DFT results

When Y (P63/mmc) is measured, the volume is 33.79 Å³/atom (diffraction).
Task: estimate the PBEsol result for hcp Y (P63/mmc, No. 194).
Answer: volume 31.4 Å³/atom

Task: estimate the PBEsol result for BeZnS2 (P3m1, No. 156).
Answer: volume 16.7 Å³/atom

Measurements on Ir (Fm-3m) find a volume of 14.15 Å³/atom (diffraction).
Task: estimate the r2SCAN result for fcc Ir (Fm-3m).
Answer: volume 14.2 Å³/atom

Experiment gives unstrained Li2Se (Fm-3m) a volume of 18.05 Å³/atom (diffraction).
Q: What does PBEsol give for antifluorite Li2Se (Fm-3m) (+1% biaxial strain in the (111) plane)?
A: The volume is 17.8 Å³/atom.

When LaAl2Ge2 (P-3m1) is measured, the volume is 22.43 Å³/atom (diffraction).
Q: What does PBE give for LaAl2Ge2 (P-3m1, No. 164)?
A: The volume is 23.1 Å³/atom.

Experiment gives Pt (Fm-3m) at ambient pressure a volume of 15.08 Å³/atom (diffraction).
Q: What does PBEsol give for Pt (Fm-3m) (at 20 GPa)?
A: The volume is 14.2 Å³/atom.

Task: estimate the PBE result for AgSn2 (Fm-3m, No. 225).
Answer: volume 26.9 Å³/atom

When ZnO (P63mc) at ambient pressure is measured, the volume is 11.90 Å³/atom (293 K, diffraction).
Q: What does PET-OMAD-S (machine-learned potential) give for wurtzite ZnO (P63mc, No. 186) (pressure: 8 GPa)?
A: The volume is 11.2 Å³/atom.

Q: What does r2SCAN give for Ta2W3 (R-3m)?
A: The volume is 16.6 Å³/atom.

As measured, YS (Fm-3m) has a volume of 20.65 Å³/atom (diffraction).
Q: What does PET-OMAD-S (machine-learned potential) give for rock-salt YS?
A: The volume is 20.3 Å³/atom.

Task: estimate the PBEsol result for KMgAs (P4/nmm, No. 129).
Answer: volume 26.4 Å³/atom

Q: What does PBEsol give for Sc3TiN4 (Pm-3m, No. 221)?
A: The volume is 10.6 Å³/atom.